Calculations on perovskite gadolinium scandate with BLYP yield a ΔEf of -3.6 eV/atom.
With DD-r2SCANH with spin-orbit coupling, we obtain for wurtzite-stannite copper cadmium germanium sulfide (at the r2SCAN geometry) a computed electronic band gap of 1.7 eV. When it is measured, the band gap is 2.05 eV (orthorhombic wurtzite-like, quoted from earlier experiment).